compound & symmetry & case & functional & remark & result & expt. \\
\hline
CsKSe & P63/mmc & - & HSE06 & - & theoretical band gap 3.12 eV & - \\
CrOBr & #59 & - & r2SCAN+U+rVV10 & - & density 4.71 g/cm³; energy above competing phases 59 meV/atom & - \\
RbCu$_{3}$O$_{2}$ & #15 & - & DD-r2SCANH with spin-orbit coupling & - & excess of the least direct gap over the band gap by DD-r2SCANH 0.00 eV & - \\
Cs3CuO3 & P63/m & - & r2SCAN+rVV10 & - & largest atomic moment 0.76 μB; magnetisation 0.00 T; lead of parallel spins over the best other order -1.4 meV per magnetic atom & - \\
orthorhombic RbK5S3 & Imm2, orthorhombic & - & r2SCAN+rVV10 & - & net magnetic moment 0.00 μB per atom & - \\
Ca$_{2}$TeCl$_{2}$ & #166 & - & HSE06 & - & theoretical least direct gap 3.84 eV & - \\
PaOs$_{2}$Si$_{2}$ & #139 & - & PBEsol & - & energy to lift an f electron into the empty bands, in the Hubbard-I limit 1.2 eV & - \\
Sb2TeS & P21/m & - & vdW-DF-cx & - & volume 28.9 Å³ per atom & - \\
Rb$_{2}$UO$_{4}$ & #139 & - & r2SCAN+U & - & formation energy -2.81 eV per atom & formation enthalpy = -2.8468 eV/atom (298.15 K, solution calorimetry) \\
SrAg2Br4 & C2/m & - & HSEsol & - & theoretical band gap 3.59 eV & - \\
HoTiO$_{3}$Cl & #12 & - & HSE06 & 4f levels left out & theoretical band gap 4.91 eV & - \\
LiCaAlF6 & P-31c & - & HSE06 & - & theoretical least direct gap 10.16 eV; density 2.96 g/cm³; energy above competing phases -21 meV/atom & optical gap = 11.07 eV (VUV absorption edge at 112 nm), density = 2.94 g/cm³ (colquiriite, measured specific gravity) \\
HfVW & #156 & - & PBE & - & formation energy -0.08 eV per atom & - \\
Rb2NdScSe4 & R-3m & - & r2SCAN+rVV10 & - & formation energy -1.90 eV per atom & - \\
ilmenite FeTiO3 & R-3 & - & r²SCAN & - & net magnetic moment 0.80 μB per atom & - \\
SiAsH & R3 & - & evGW0 from PBE & - & least direct gap by evGW0 3.64 eV & - \\
cubic perovskite SrFeO$_{3}$ & - & - & r2SCAN+U & - & shear modulus 102.5 GPa; Young's modulus 255 GPa & - \\
Rb$_{2}$CaH$_{4}$ & #139 & compare: mixture & LDA & - & volume in LDA 19.38 Å³ per atom; formation energy in LDA -0.448 eV per atom & volume = 21.57 Å³/atom (diffraction) \\
vacancy-ordered double perovskite cesium chloroplatinate & Fm-3m, cubic & - & HSE06 & - & theoretical band gap 3.42 eV & optical gap = 2.16 eV (powder) \\
AgUF$_{6}$ & #84 & - & r²SCAN & - & volume 14.6 Å³ per atom & - \\
Sc$_{2}$ZrAs$_{2}$ & #127 & - & r²SCAN & - & density 5.59 g/cm³; energy above competing phases 83 meV/atom; cohesive energy 5.12 eV/atom; states at Fermi level 0.50 per eV per atom & - \\
P$_{2}$S$_{18}$ & #5 & - & r2SCAN+D4 & - & net magnetic moment 0.00 μB per atom & - \\
K$_{3}$MoN$_{3}$ & #12 & - & PBE & - & volume 20.7 Å³ per atom & - \\
ReTeS & F-43m & - & PBE & - & theoretical band gap 0.08 eV & - \\